Computed values

crystal & symmetry & case & method & result & lab value \\
\hline
NiZnSi & Pmmm, #47 & - & HSE06 & mean density of states in a window of roughly ±0.2 eV centred on E$_F$ 0.300 states/eV per atom; average Fermi velocity 8.391 10⁵ m/s & - \\
La$_2$NbAsO$_8$ & I$\bar{4}$m2, #119 & biaxially strained by +2% in the (100) plane & r²SCAN & ε(0) 13 & - \\
Ca2CdSO6 & R-3 & - & HSE06 & computed minimum vertical band gap 4.126 eV; harmonic average of the effective mass of holes over crystal directions 2.384 m_e; G$_H$ 43.85 GPa; aggregate Young's modulus Y (VRH) 119.6 GPa; Poisson's ratio (Hill) 0.363; aggregate compressional wave velocity V$_P$ 6.527 km/s & - \\
Ga$_4$As$_2$PSb & I$\bar{4}$, #82 & - & PBEsol & mean atomic volume 23 Å^3/atom & - \\
BaCa4Cd & P4/mmm & - & MACE-MPA-0 (machine-learned potential) & highest Γ-point phonon frequency of the simulation cell 146.9 cm^-1 & - \\
NbNi5 & F-43m & at 2 GPa & HSE06 & lowest optical phonon frequency at Γ (imaginary shown as negative) 113.3 cm^-1 & - \\
CaPbTeBr$_2$ & P2/m, #10 & - & rVV10 & electron effective mass 0.32 m_e & - \\
Y2Ge2O7 & C2/m & - & PBEsol+SOC & mean atomic volume 14 Å^3/atom & Y2Ge2O7 (P43212): volume = 13.01 Å³/atom (295 K, diffraction) \\